DFT results

Q: What does DFT (LDA) give for WMoN2 in P-3m1 (+2% isotropic strain within the (0001) plane)?
A: The DOS near E_F (about ±0.2 eV) is 0.454 states/eV per atom and the average Fermi velocity is 6.998 10⁵ m/s.

Measurements on unstrained TiO2 (P42/mnm) find a volume of 10.38 Å³/atom (diffraction).
Task: estimate the DFT-PBEsol result for rutile titanium dioxide in P42/mnm (+1.5% isotropic strain within the (001) plane).
Answer: volume per atom 10.6 Å^3/atom

Q: What does PBE+D3(BJ) give for CdB2I8 in P-3m1 (lattice fixed to that of MgB2I8)?
A: The nearest-neighbor distance averaged over all atoms is 2.308 Å and the ⟨d⟩ from the Cd site to its 6 NNs is 3.029 Å.

In experiments on ZnCr2S4 (Fd-3m), the saturation moment per atom is 0.8571 μB (single crystal, in a saturating field, 1.5 K, pulsed-field magnetisation).
Task: estimate the optB88-vdW result for spinel zinc thiochromite in Fd-3m.
Answer: net spin moment 0.86 Bohr magnetons per atom